formula & space group & case & method & remark & result & expt. \\
\hline
CuPt-ordered GaInP₂ & No. 160 & - & DFT-r2SCAN & - & lowest optical-branch frequency at the BZ center (negative for an imaginary mode) 65.32 cm-1 & - \\
orthorhombic GeSiO₄ & No. 65 & uniaxial ε_[100] = +2%, ε⊥ = 0 & DFT-PBEsol & - & lowest optical-branch frequency at the BZ center (negative for an imaginary mode) 190.4 cm-1; ⟨ε∞⟩ 3.931 & - \\
orthorhombic strontium titanate & No. 38 & uniaxially strained by +3% along [001] & DFT-PBE & - & lowest optical-branch frequency at the BZ center (negative for an imaginary mode) 124.4 cm-1; ⟨ε∞⟩ 5.546; static refractive index n(0) averaged over directions 2.355 & unstrained SrTiO3 (Pm-3m): electronic permittivity 5.8 (powder, infrared reflectivity fit); unstrained SrTiO3 (phase not stated): refractive index 2.38 (4.2 to 300 K) \\
rhombohedral CrMnO₃ & No. 146 & - & PET-OMat-S (machine-learned potential) & - & lowest optical-branch frequency at the BZ center (negative for an imaginary mode) 160.0 cm-1 & - \\
orthorhombic NbTa₃C₄ & No. 65 & - & PET-OMat-S (machine-learned potential) & - & lowest optical-branch frequency at the BZ center (negative for an imaginary mode) 78.82 cm-1 & - \\
cubic lanthanum aluminate & No. 221 & (111) in-plane biaxial strain of +4.5%, no out-of-plane cell relaxation & DFT-PBEsol & - & lowest optical-branch frequency at the BZ center (negative for an imaginary mode) 69.39 cm-1 & - \\
IrRhAl2 & P4/mmm & +2% biaxial strain in the (001) plane & DFT-PBEsol & - & lowest optical-branch frequency at the BZ center (negative for an imaginary mode) 119.7 cm-1 & - \\
orthorhombic AlInYN₃ & No. 44 & - & PET-OMat-S (machine-learned potential) & - & lowest optical-branch frequency at the BZ center (negative for an imaginary mode) -251.0 cm-1 & - \\
monoclinic MoW₃Nb₄ & No. 6 & - & PET-MAD-S 1.6 (machine-learned potential) & - & lowest optical-branch frequency at the BZ center (negative for an imaginary mode) 82.76 cm-1 & - \\
HgZnSSe & R3m & -3.6% uniaxial strain along [0001], other dimensions held & Stillinger-Weber (force field) & - & lowest optical-branch frequency at the BZ center (negative for an imaginary mode) 75.03 cm-1 & - \\
monoclinic In₂HgAs₂Br₂ & No. 5 & - & MACE-MPA-0 (machine-learned potential) & doubtful: it relaxed to a cell whose proportions differ from the given one's by over 8% & lowest optical-branch frequency at the BZ center (negative for an imaginary mode) 36.35 cm-1 & - \\
tetragonal AlGaP₂ & No. 115 & ε_biax = +1% in the (001) plane & DFT-PBE & - & lowest optical-branch frequency at the BZ center (negative for an imaginary mode) 125.2 cm-1; ⟨ε∞⟩ 9.408; static refractive index n(0) averaged over directions 3.067 & - \\
tetragonal Bi₂PbTe₄ & No. 119 & - & GFN1-xTB (tight binding) & - & lowest optical-branch frequency at the BZ center (negative for an imaginary mode) -94.16 cm-1 & - \\
tetragonal Pt₃Fe₂Mn & No. 123 & - & PET-OMat-S (machine-learned potential) & - & lowest optical-branch frequency at the BZ center (negative for an imaginary mode) 61.24 cm-1 & - \\
cubic zirconium carbide & - & uniaxially strained by +3% along [001] & DFT-PBE & - & lowest optical-branch frequency at the BZ center (negative for an imaginary mode) 334.3 cm-1 & - \\
BaMgS2 & R-3m & - & DFT-PBE & doubtful & lowest optical-branch frequency at the BZ center (negative for an imaginary mode) 128.9 cm-1 & - \\